Crystal, Symmetry, System, measured, Functional, Remark, Mean electron mass [m_e]
SnZnSe2, -, 2D sheet, -, DFT (PBEsol), -, 0.28
aluminum trichloride, "C2/m, no. 12", "under biaxial strain of +2.4% in the (001) plane, other dimensions fixed", -, PBE+D3(BJ), -, 0.54
BiSbSe2Te, "R3m, no. 160", -, -, LDA (VWN), doubtful: the gap is so narrow that the bands may be inverted, 0.11
ordered Ba0.5Sr0.5ZrO3, "Fm-3m, no. 225", -, -, DFT (PBEsol), -, 0.49
ScGaO3, "Pnma, no. 62", -, -, DFT (PBEsol), -, 0.54
GeSc4Te7, "P-3m1, no. 164", under biaxial strain of +1.6% in the (0001) plane, -, vdW-DF-cx, -, 0.70
Sc3InN4, R-3m, "+3.6% uniaxial strain along [1-100], other dimensions held", -, DFT (PBE), doubtful, 0.44
bütschliite K2CaC2O6, -, under biaxial strain of -1.5% in the (0001) plane, -, PBEsol+D3, -, 0.89
ScInBN3, "P3m1, no. 156", -, -, LAK, -, 0.41
scandium(III) oxide, "Pna21, no. 33", -, -, r2SCAN meta-GGA, doubtful, 7.29
Cu3In2AlO6, C2/m, "+3% biaxial strain in the (001) plane, other dimensions held", -, DFT (PBEsol), -, 0.46
ordered ScIn0.5Ga0.5O3, "P-3m1, no. 164", "under biaxial strain of +1.6% in the (0001) plane, other dimensions fixed", -, PW91, -, 0.29
ordered Sc0.6Ga0.2Al0.2N, "Cm, no. 8", -, -, DFT (PBEsol), -, 0.37
Ga2CS, P3m1, -, -, DFT (PBE), doubtful, 0.16
Ge3SSeTe, "I4mm, no. 107", -, -, DFT (PBEsol), doubtful: the gap is so narrow that the bands may be inverted, 0.19
MgInAlO4, "R3m, no. 160", "under uniaxial strain of +2% in the [1-100] direction, other dimensions fixed", -, PBE+D3(BJ), -, 0.29
tin(IV) nitride, "I-43d, no. 220", -, -, DFT-LDA, -, 0.08
Mg2HfGeO6, "R3, no. 146", -, -, DFT-LDA, -, 0.49
BiGe2GaSe5, "P3m1, no. 156", -, -, r2SCAN meta-GGA, doubtful: the gap is so narrow that the bands may be inverted, 0.23
Sr3HfZr2O9, "P4/mmm, no. 123", -, -, revTPSS, -, 0.50
YInN2, "P-4m2, no. 115", -, -, DFT-LDA, -, 0.22
tetragonal potassium hexafluoroantimonate(V), "P42/mcm, no. 132", -, -, PBEsol+D3(BJ), -, 0.94
Ge3Si7, Cm, -1% biaxial strain in the (100) plane, -, GFN1-xTB (tight binding), -, 0.34
3R-MoSe2, R3m, "+1.5% biaxial strain in the (0001) plane, other dimensions held", "MoSe2 (1H monolayer, P63/mmc): electron mass 0.8 m_e (monolayer, temperature dependence of Shubnikov-de Haas oscillation amplitude)", GFN1-xTB (tight binding), doubtful: it relaxed to a cell whose proportions differ from the given one's by over 8%, 0.91